SrFeO2 in P4/mmm, +2.4% biaxial strain in the (001) plane, other dimensions held
functional: DFT (PBEsol)
near-Fermi-level density of states (DOS, window half-width ≈ 0.2 eV): 0.470 states/eV per atom
Fermi velocity averaged over the Fermi surface: 3.245 10⁵ m/s
degree of spin polarisation around EF: -69.43 %
maximum spin magnetic moment on a single atom: 2.748 μ_B
strain energy per atom: 14.65 meV per atom
average in-plane normal stress (+ tensile, − compressive): 7.456 GPa
lab value: SrFeO2 (P4/mmm): ordered moment = 3.6 μB (for Fe, at 10 K, by neutron diffraction, on a powder)

In3N2As in P3m1
functional: DFT (PBE)
near-Fermi-level density of states (DOS, window half-width ≈ 0.2 eV): 0.167 states/eV per atom
ħω_p (directional average): 2.205 eV
ab-plane unscreened plasma frequency: 2.475 eV
ħω_p,c: 1.527 eV
direction-averaged ρλ: 51.32 10⁻¹⁶ Ω m²
(ρλ)_ab: 42.42 10⁻¹⁶ Ω m²

SnGe7 in P3m1
functional: DFT (PBE)
atomic volume: 25.4 Å³ per atom

WTiO4 in Cmmm, +3.6% uniaxial strain along [100]
functional: CHGNet 0.3.0 (machine-learned potential)
remark: doubtful: it relaxed to a cell whose proportions differ from the given one's by over 8%
strain energy per atom: 4.384 meV per atom
uniaxial stress σ (positive in tension): 5.449 GPa

TiW2Ta2 in Cm, -1.2% uniaxial strain along [001]
functional: EAM (force field)
strain energy per atom: 2.240 meV per atom
uniaxial stress σ (positive in tension): -3.593 GPa

SrCoCO2 in P4/mmm
functional: r2SCAN meta-GGA
computed band gap: 0.00 eV

BaSrRu2O6 in P4/mmm, -3% biaxial strain in the (001) plane
functional: DFT (PBE)
remark: doubtful
degree of spin polarisation around EF: 9.63 %
maximum spin magnetic moment on a single atom: 0.893 μ_B

Ti2Mo4Co7 in R3m
functional: MACE-MPA-0 (machine-learned potential)
stiffness matrix element C44: 68.65 GPa
VRH Poisson's ratio: 0.327
polycrystalline longitudinal sound velocity: 5.857 km s⁻¹
vt (polycrystal): 2.968 km s⁻¹
Debye temperature from elastic constants: 424.1 K

GeAsSe, isolated sheet
functional: SevenNet-l3i5 (machine-learned potential)
lowest zone-center optical phonon frequency (negative if imaginary): 20.96 cm-1

Fe5Ni3 in C222, +2% biaxial strain in the (001) plane
functional: DFT-LDA
near-Fermi-level density of states (DOS, window half-width ≈ 0.2 eV): 0.848 states/eV per atom
degree of spin polarisation around EF: -62.45 %
maximum spin magnetic moment on a single atom: 2.718 μ_B

calcium magnesium nitride in P-3m1
functional: PBE+D3(BJ)
lowest zone-center optical phonon frequency (negative if imaginary): 190.8 cm-1

cubic Laves phase SrIr2
functional: DFT (PBE)
near-Fermi-level density of states (DOS, window half-width ≈ 0.2 eV): 1.053 states/eV per atom

GaAlO3 in R32, R32 order with 75% unlike pairs
functional: DFT (PBEsol)
volumetric mass density: 5.253 g/cm3
average nearest-neighbor distance ⟨dNN⟩: 1.897 Å

NaCl-type lanthanum mononitride
functional: SevenNet-l3i5 (machine-learned potential)
atomic volume: 18.7 Å³ per atom
lab value: volume = 18.50 Å³/atom (diffraction)

Fe5Co3 in C2/m, +1.2% biaxial strain in the (001) plane
functional: DFT (PBEsol)
lattice parameter along the a axis: 4.914 Å
b: 8.005 Å
lattice parameter c: 4.585 Å
volumetric mass density: 8.515 g/cm3
average nearest-neighbor distance ⟨dNN⟩: 2.413 Å
min. Fe–1NN distance: 2.410 Å

Ga3InBi4 in Cm
functional: MACE-MPA-0 (machine-learned potential)
remark: without LO-TO splitting
maximum zone-center phonon frequency (no LO-TO splitting): 165 cm-1

trirubidium antimonide in Fm-3m, at 2 GPa
functional: DFT-LDA
lowest zone-center optical phonon frequency (negative if imaginary): 61.79 cm-1

ZnCr2Mn2O8 in Cmce
functional: PBE+U
net magnetic moment μ: 0.92 μB/atom

rock-salt tantalum(IV) carbide in Fm-3m
functional: WC
near-Fermi-level density of states (DOS, window half-width ≈ 0.2 eV): 0.324 states/eV per atom
Fermi velocity averaged over the Fermi surface: 9.400 10⁵ m/s

Sc5C3N in P63mc
functional: HSEsol
computed Eg^dir: 0.410 eV

FeNiB2 in Amm2, -1.5% biaxial strain in the (001) plane
functional: DFT (PBEsol)
near-Fermi-level density of states (DOS, window half-width ≈ 0.2 eV): 0.449 states/eV per atom
Fermi velocity averaged over the Fermi surface: 3.066 10⁵ m/s
degree of spin polarisation around EF: 5.38 %
maximum spin magnetic moment on a single atom: 0.913 μ_B
average in-plane normal stress (+ tensile, − compressive): -8.003 GPa

NbSSe, isolated sheet, +0.75% biaxial strain in its plane
functional: r2SCAN meta-GGA
near-Fermi-level density of states (DOS, window half-width ≈ 0.2 eV): 0.947 states/eV per atom
strain energy per atom: 1.488 meV per atom
mean in-plane stress (σxx + σyy)/2 (negative in compression): 1.015 N/m

zirconium(IV) selenide in P-3m1, at 3 GPa
functional: HSE06 hybrid DFT
computed band gap: 0.16 eV
lab value: ZrSe2 (1T, P-3m1) at ambient pressure: band gap = 1.1 eV

spinel magnesium orthogermanate, +1% biaxial strain in the (110) plane
functional: DFT (PBEsol)
volumetric mass density: 4.305 g/cm3
average nearest-neighbor distance ⟨dNN⟩: 1.874 Å
min. O–1NN distance: 1.794 Å
distance from O to its farthest first-shell neighbor: 1.797 Å
strain component in the direction normal to (110): -0.594 %
lab value: unstrained Mg2GeO4 (spinel, Fd-3m): density = 4.389 g/cm³ (single crystal, 298 K)

IrNiSi2 in Pmn21
functional: r2SCAN meta-GGA
atomic volume: 13.2 Å³ per atom

BiFe2AlO6 in R3
functional: HSE06 hybrid DFT
computed Eg^dir: 2.665 eV
maximum spin magnetic moment on a single atom: 4.136 μ_B

NbMoSe2Te2, isolated sheet, -1.5% biaxial strain in its plane
functional: r²SCAN+rVV10
remark: doubtful
E_vac − EF: 5.20 eV

HfV4N5 in Immm
functional: DFT (PBEsol)
atomic volume: 9.2 Å³ per atom

zinc-blende SiGe in F-43m
functional: DFT (PBE)
E_f: 0.02 eV per atom

YSc2InN4 in I4/mmm
functional: DFT (PBEsol)
E_f: -1.40 eV per atom

Na11Ag3Mn2O9 in P3
functional: PBE+U
maximum spin magnetic moment on a single atom: 4.510 μ_B

In2Ga2P3As in Pmm2
functional: DFT (PBEsol)
atomic volume: 23.3 Å³ per atom